Simulation summary

trigonal NaK<sub>2</sub>Cl<sub>3</sub> (P-3m1, trigonal), +1.2% (0001) biaxial strain; HSE06@PBE; theoretical bandgap: 6.2 eV
orthorhombic ordered Zr<sub>0.8</sub>Hf<sub>0.2</sub>O<sub>2</sub> (Immm, orthorhombic); HSE06; theoretical bandgap: 5.0 eV
cubic SnMn<sub>4</sub>N<sub>4</sub> (P-43m, cubic), in the unit cell of Cu<sub>4</sub>SnN<sub>4</sub>; PBEsol (remark: doubtful); theoretical bandgap: 0.0 eV
trigonal PbSbAsO<sub>6</sub> (P312, trigonal), +2.4% biaxial strain in (0001), no Poisson relaxation; PBE; theoretical bandgap: 1.6 eV
monoclinic BiNaO<sub>2</sub> (C2/c, monoclinic), +1.5% strain applied along the [001] axis; HSE06@PBE; theoretical bandgap: 1.9 eV
trigonal AlCaLiF<sub>6</sub> (P-31c, trigonal), +1.5% biaxial strain in (0001), no Poisson relaxation; HSE06@PBE; theoretical bandgap: 10.0 eV; vs experiment: unstrained AlCaLiF6 (Li2ZrF6 type, P-31c): band gap 12.65 eV
monoclinic Pb<sub>3</sub>GeO<sub>4</sub> (Cm, monoclinic); LDA; theoretical bandgap: 1.4 eV
K2NiO2 (I4/mmm), -2% biaxial strain in the (001) plane; PBE+U; theoretical bandgap: 3.1 eV
tetragonal Ni<sub>2</sub>LaAs<sub>2</sub> (I4/mmm, tetragonal); rVV10; theoretical bandgap: 0.0 eV
MgZn2O3 (Cm), Cm order with 44% unlike pairs; LDA; theoretical bandgap: 1.6 eV; vs experiment: MgZn2O3 (alloy, P63mc): band gap 3.99 eV (film, optical transmission)
tetragonal ZnHg<sub>6</sub>S<sub>7</sub> (I-4m2, tetragonal); LDA; theoretical bandgap: 0.0 eV
rhombohedral ZnMgGe<sub>2</sub>O<sub>6</sub> (R3, rhombohedral); r2SCAN; theoretical bandgap: 3.8 eV
Y3In4AlN8 (C222), +4.5% uniaxial strain along [100]; PBEsol; theoretical bandgap: 0.9 eV
tetragonal Ga<sub>2</sub>AgHf (P4/mmm, tetragonal); revTPSS; theoretical bandgap: 0.0 eV
tetragonal ZrHfMg<sub>2</sub>O<sub>6</sub> (I4/m, tetragonal); HSE06@PBE; theoretical bandgap: 3.7 eV
monoclinic BiMn<sub>2</sub>CuTe<sub>4</sub> (Cm, monoclinic), +3% (010) biaxial strain; PBE; theoretical bandgap: 0.0 eV
hexagonal AgK<sub>5</sub>Te<sub>3</sub> (P-62m, hexagonal), in the unit cell of K<sub>5</sub>AgSe<sub>3</sub>; HSE06@PBE; theoretical bandgap: 2.1 eV
hexagonal ordered W<sub>0.5</sub>Mo<sub>0.5</sub>Te<sub>2</sub> (P-6m2, hexagonal); LDA; theoretical bandgap: 0.7 eV
Sc<sub>2</sub>Se<sub>2</sub>Te, 2D form; GLLB-SC; theoretical bandgap: 1.3 eV
monoclinic ordered InBr<sub>0.5</sub>I<sub>0.5</sub> (Cm, monoclinic), +1% (001) biaxial strain; HSE06@PBE; theoretical bandgap: 0.9 eV
tetragonal PbTiSr<sub>2</sub>O<sub>6</sub> (I4/m, tetragonal); WC; theoretical bandgap: 1.7 eV
Sc4S3Se3, sheet; LAK; theoretical bandgap: 2.1 eV
tetragonal Al<sub>2</sub>NiMn (P4/mmm, tetragonal); r2SCAN; theoretical bandgap: 0.0 eV
monoclinic ordered Ta<sub>0.5</sub>Nb<sub>0.5</sub>N (P2/m, monoclinic), at 3 GPa; LDA; theoretical bandgap: 0.0 eV